DFT results

1. monoclinic SnGeTe2 (Cm), (010) slab, 8.6 Å thick film: PET-OMat-S (machine-learned potential) surface energy 0.19 J m-2
2. zincblende CdS, (110) slab, 12.5 Å thick film: PBEsol electron affinity (EA) 4.51 eV [measured: CdS (P63mc): electron affinity = 4.8 eV (single crystal, photoemission)]
3. CdO (Fm-3m), (001) surface, 11.8 Å film: PBEsol mean distance to the closest neighbouring atom 2.345 Å, distance between the top and bottom atomic planes of the slab 9.415 Å, shortest interatomic distance 2.336 Å
4. monoclinic ZrPdTe4 (C2/m): PBEsol density ρ 7.447 g/cc, mean distance to the closest neighbouring atom 2.762 Å, a-axis lattice constant 14.20 Å, b 3.865 Å, length of lattice vector c 6.276 Å, angle between the a and c axes of the conventional cell 113.6 deg